r²SCAN gives the point defect N_P (site 3 of 3) in Al2In3P3Sb2 [Cm] (on 1 of 9 sublattice sites) a lattice constant a of 13.80 Å, a lattice constant b of 4.191 Å, a lattice constant c of 10.20 Å, a mean distance from the doped site to its 4 nearest neighbours of 2.128 Å and a change in volume per atom of -3.661 %.
r²SCAN gives ScNb2B4 [Immm] a lattice constant a of 3.130 Å, a lattice constant b of 3.386 Å, a lattice constant c of 14.19 Å, a density of 6.051 g/cm³, a mean distance to the nearest neighbour of 2.091 Å and a shortest distance between two atoms of 1.832 Å.
r2SCAN+rVV10 gives the point defect Cu_Sb (site 2 of 2) in hexagonal GeSb4Te7 [P-3m1] (on 1 of 12 sublattice sites) a lattice constant a of 4.224 Å, a lattice constant c of 24.12 Å, a mean distance from the doped site to its 6 nearest neighbours of 3.206 Å and a change in volume per atom of -1.889 %.
HSE06 gives the point defect Pt_Zn in Al2ZnO4 spinel [Fd-3m] (on 1 of 4 sublattice sites) a lattice constant a of 8.153 Å, a mean distance from the doped site to its 4 nearest neighbours of 2.082 Å and a change in volume per atom of 2.697 %.
r²SCAN predicts that ZnCo2Y6 [Immm] has a lattice constant a of 9.277 Å, a lattice constant b of 9.631 Å and a lattice constant c of 9.809 Å.
r²SCAN gives vanadium substituting for Sn in SnGa2MgN4 [I-42m] (on 1 of 4 sublattice sites) a lattice constant a of 4.625 Å, a lattice constant c of 9.262 Å, a mean distance from the doped site to its 4 nearest neighbours of 1.899 Å and a change in volume per atom of -1.740 %.
r²SCAN gives the point defect Ag_Ni (site 2 of 2) in Al5Ni4Ti [P4/mmm] (on 1 of 16 sublattice sites) a lattice constant a of 2.865 Å, a lattice constant c of 15.59 Å, a mean distance from the doped site to its 8 nearest neighbours of 2.599 Å and a change in volume per atom of 1.667 %.
When GaF3 (R-3c) is measured, a = 5, c = 12.97 Å (VF3 type) and the density is 4.47 g/cm³ (298 K). HSE06 predicts that GaF3 [R-3c] has a lattice constant a of 5.088 Å, a lattice constant c of 13.08 Å, a density of 4.303 g/cm³, a mean distance to the nearest neighbour of 1.892 Å and a shortest distance between two atoms of 1.892 Å.
PBEsol gives the point defect Ir_Ni (site 1 of 2) in Ni4SrO8 [R-3m] (on 1 of 8 sublattice sites) a lattice constant a of 5.735 Å, a lattice constant c of 17.51 Å, a mean distance from the doped site to its 6 nearest neighbours of 1.984 Å and a change in volume per atom of 2.600 %.
r²SCAN predicts that the point defect Pb_Mg in GaCuLaMg [F-43m] (on 1 of 8 sublattice sites) has a lattice constant a of 7.014 Å, a mean distance from the doped site to its 8 nearest neighbours of 3.143 Å and a change in volume per atom of 0.738 %.
r²SCAN gives the point defect O_N in SnZnHf4N2 [P-6m2] (on 1 of 8 sublattice sites) a lattice constant a of 3.234 Å, a lattice constant c of 14.09 Å, a mean distance from the doped site to its 6 nearest neighbours of 2.278 Å and a change in volume per atom of -0.013 %.
r²SCAN gives the point defect Bi_S (site 2 of 3) in monoclinic Ga2S3 (on 1 of 18 sublattice sites) a lattice constant a of 11.39 Å, a lattice constant b of 6.560 Å, a lattice constant c of 7.031 Å, a mean distance from the doped site to its 2 nearest neighbours of 2.628 Å and a change in volume per atom of 3.156 %.
Experimentally, CoFe2Si (F-43m) has a = 5.64 Å (polycrystal, 295 K, powder X-ray diffraction). r²SCAN gives inverse Heusler CoFe2Si [F-43m] a lattice constant a of 5.566 Å, a density of 7.654 g/cm³, a mean distance to the nearest neighbour of 2.410 Å and a shortest distance between two atoms of 2.410 Å.
r²SCAN predicts that the point defect Sc_Cu in chalcopyrite AlCuSe2 (on 1 of 8 sublattice sites) has a lattice constant a of 5.650 Å, a lattice constant c of 11.12 Å, a mean distance from the doped site to its 4 nearest neighbours of 2.626 Å and a change in volume per atom of 2.675 %.
rev-vdW-DF2 gives Ge2Sb2S2Te3 [Cm] a lattice constant a of 7.076 Å, a lattice constant b of 4.081 Å, a lattice constant c of 17.38 Å, a density of 5.582 g/cm³, a mean distance to the nearest neighbour of 2.802 Å and a mean distance from Sb to its 3 nearest neighbours of 2.845 Å.
r²SCAN gives Zr3TaN [Pm-3m] a lattice constant a of 4.493 Å, a density of 8.579 g/cm³, a mean distance to the nearest neighbour of 2.433 Å and a mean distance from Zr to its 2 nearest neighbours of 2.247 Å.
r²SCAN gives the point defect As_P (site 1 of 2) in HfY5P6 [C2/m] (on 1 of 18 sublattice sites) a lattice constant a of 6.864 Å, a lattice constant b of 11.88 Å, a lattice constant c of 6.863 Å, a mean distance from the doped site to its 6 nearest neighbours of 2.841 Å and a change in volume per atom of 0.437 %.
HSE06 predicts that KCs3S2 [P-4m2] has a lattice constant a of 5.670 Å, a lattice constant c of 8.013 Å, a density of 3.236 g/cm³, a mean distance to the nearest neighbour of 3.456 Å and a mean distance from K to its 4 nearest neighbours of 3.425 Å.
r²SCAN predicts that the point defect Ge_Si (site 1 of 3) in Ni3Co2Si10 [I4/mmm] (10% Ge-doped) has a lattice constant a of 3.794 Å, a lattice constant c of 26.88 Å, a mean distance from the doped site to its 10 nearest neighbours of 2.567 Å and a change in volume per atom of 1.702 %.
r²SCAN gives Al2Cu3Ag2 [C2/m] a lattice constant a of 9.281 Å, a lattice constant b of 3.011 Å, a lattice constant c of 7.009 Å, a density of 7.829 g/cm³, a mean distance to the nearest neighbour of 2.548 Å and a β of the conventional cell of 94.46 °.
r²SCAN gives the point defect Mo_Zr in ZrSrO3 [Pnma] (25% Mo-doped) a lattice constant a of 5.768 Å, a lattice constant b of 8.215 Å, a lattice constant c of 5.742 Å, a mean distance from the doped site to its 6 nearest neighbours of 2.039 Å and a change in volume per atom of -2.016 %.
r²SCAN predicts that the point defect Br_Te in Hg2Cd2Se3Te [R3m] (on 1 of 4 sublattice sites) has a lattice constant a of 4.448 Å, a lattice constant c of 43.56 Å, a mean distance from the doped site to its 4 nearest neighbours of 3.036 Å and a change in volume per atom of 0.961 %.
r²SCAN gives the point defect Ag_Hg in HgCd5S4Se2 [P3m1] (on 1 of 4 sublattice sites) a lattice constant a of 4.212 Å, a lattice constant c of 20.67 Å, a mean distance from the doped site to its 4 nearest neighbours of 2.550 Å and a change in volume per atom of -0.588 %.
r²SCAN predicts that the point defect Mg_Mn in Pt3MnY2Si4 [P-4m2] (on 1 of 4 sublattice sites) has a lattice constant a of 4.111 Å, a lattice constant c of 10.20 Å, a mean distance from the doped site to its 4 nearest neighbours of 2.586 Å and a change in volume per atom of 3.481 %.
r²SCAN predicts that the point defect Sc_Ti in TiSn2O4 [P42/mbc] (on 1 of 4 sublattice sites) has a lattice constant a of 8.490 Å, a lattice constant c of 6.020 Å, a mean distance from the doped site to its 6 nearest neighbours of 2.100 Å and a change in volume per atom of 0.587 %.
r2SCAN+D3(BJ) predicts that the point defect Sn_In (site 1 of 4) in In4Te2SeS [R3m] (on 1 of 16 sublattice sites) has a lattice constant a of 4.158 Å, a lattice constant c of 51.16 Å, a mean distance from the doped site to its 4 nearest neighbours of 2.895 Å and a change in volume per atom of 0.668 %.
r²SCAN predicts that Fe5Mn2 [P-1] has a lattice constant a of 4.826 Å, a lattice constant b of 5.884 Å, a lattice constant c of 6.644 Å, a density of 7.258 g/cm³, a mean distance to the nearest neighbour of 2.476 Å and a shortest distance between two atoms of 2.409 Å.
r²SCAN gives the point defect As_S (site 1 of 5) in ZnCd5S5Se [Cm] (6.67% As-doped) a lattice constant a of 15.38 Å, a lattice constant b of 4.101 Å, a lattice constant c of 9.890 Å, a mean distance from the doped site to its 4 nearest neighbours of 2.553 Å and a change in volume per atom of 0.691 %.
r²SCAN predicts that Ti4CuSi4 [C2/m] has a lattice constant a of 9.220 Å, a lattice constant b of 3.621 Å and a lattice constant c of 8.317 Å.
r²SCAN gives MoUN4 [P4/mmm] a lattice constant a of 3.599 Å, a lattice constant c of 5.057 Å, a density of 9.886 g/cm³, a mean distance to the nearest neighbour of 2.177 Å and a mean distance from Mo to its 8 nearest neighbours of 2.166 Å.
PBEsol predicts that Pu3Al [P4mm] has a lattice constant a of 4.559 Å and a lattice constant c of 3.757 Å.
r²SCAN gives CuCo2Ti3 [P-3m1] a lattice constant a of 4.260 Å, a lattice constant c of 5.237 Å, a density of 6.556 g/cm³, a mean distance to the nearest neighbour of 2.602 Å and a shortest distance between two atoms of 2.595 Å.